1. YNaS2 in R-3m, No. 166, under 0.5 GPa: PBEsol atomic volume 22 Å³ per atom; vs observed: YNaS2 (R-3m) at ambient pressure: volume 22.49 Å³/atom (302 K, diffraction)
2. theta-TaN: PBEsol atomic volume 11 Å³ per atom; vs observed: volume 10.78 Å³/atom (diffraction)
3. rock-salt ScS, under 8 GPa: LDA atomic volume 16 Å³ per atom; vs observed: ScS (Fm-3m) at ambient pressure: volume 17.23 Å³/atom (diffraction)
4. PbF2 in Fm-3m, No. 225, under 5 GPa: PBEsol atomic volume 16 Å³ per atom; vs observed: PbF2 (Fm-3m) at ambient pressure: volume 17.46 Å³/atom (diffraction)